First-principles data

Q: What does DFT (r2SCAN) give for K<sub>2</sub>Li<sub>2</sub>ZrSe<sub>4</sub> (C2/m, No. 12)?
A: The lowest optical phonon frequency at Γ (imaginary shown as negative) is 61.74 cm-1.

Task: estimate the hybrid DFT (HSE06) result for PbHgTeSe (Cm, No. 8) (remark: doubtful).
Answer: electron band mass 0.26 m0

Task: estimate the DFT (r2SCAN) result for Cd<sub>4</sub>Zn<sub>3</sub>S<sub>5</sub>Te<sub>2</sub> (R3m, No. 160).
Answer: length of lattice vector a 4.119 angstrom, unit cell dimension c 72.32 angstrom, crystal density 4.976 g/cm3, ⟨d<sub>NN</sub>⟩ 2.483 angstrom, shortest center-to-vertex distance in the Zn coordination polyhedron 2.329 angstrom and longest Zn bond length in the first coordination shell 2.626 angstrom

Q: What does DFT (PBEsol) give for HgCd6SeTe6 (R3m)?
A: The heat of formation is -0.4 eV per atom.

Task: estimate the QSGW result for InAl3N4 (P3m1) (at 4 GPa).
Answer: calculated electronic band gap 3.5 eV

Task: estimate the BLYP result for hexagonal Na3P (P63/mmc).
Answer: atomic volume 24 A^3/atom
Measurements on it find a volume of 23.32 Å³/atom (165 K, diffraction).

Q: What does DFT (PBEsol) give for Fr<sub>5</sub>CuO<sub>2</sub>Po (P4/mmm, No. 123) (ε_[110] = +0.5%, uniaxial)?
A: The atomic volume is 39 A^3/atom.

Task: estimate the DFT (LDA) result for TiPdZn2 (Pmmn).
Answer: D(E) averaged from about 0.2 eV below to about 0.2 eV above E<sub>F</sub> 0.535 states/eV per atom